DFT results

According to DFT-PBEsol, L12 NbCo₃ (Pm-3m, no. 221) has a crystallographic density D_x of 9.736 g/cm^3, a mean nearest-neighbour distance of 2.534 Å, an a of 3.583 Å and an average of the 12 shortest interatomic distances from the Co site of 2.534 Å.
According to rev-vdW-DF2, PbV₂O₆ (C2/m, no. 12) (+1% biaxial strain in the (001) plane) has an a of 15.86 Å, a lattice parameter b of 3.707 Å, a length of lattice vector c of 9.433 Å, a crystallographic density D_x of 5.165 g/cm^3, a mean nearest-neighbour distance of 1.807 Å and a minimum first-shell distance around V of 1.646 Å. Measurements on unstrained PbV2O6 (Pnma) find a density of 5.88 g/cm³.
According to vdW-DF-cx, WMoTe4 (P-6m2) (+1.6% uniaxial strain along [1-100]) has an average volume per atom of 25.3 Å^3/atom.
According to PBE+D3, monoclinic InSe (C2/m) (+1.5% uniaxial strain along [010]) (remark: without LO-TO splitting) has a maximum zone-center phonon frequency (no LO-TO splitting) of 211 cm⁻¹. Measurements on unstrained InSe (gamma (layered), R3m) find a highest zone-centre phonon of 227 cm⁻¹ (Raman).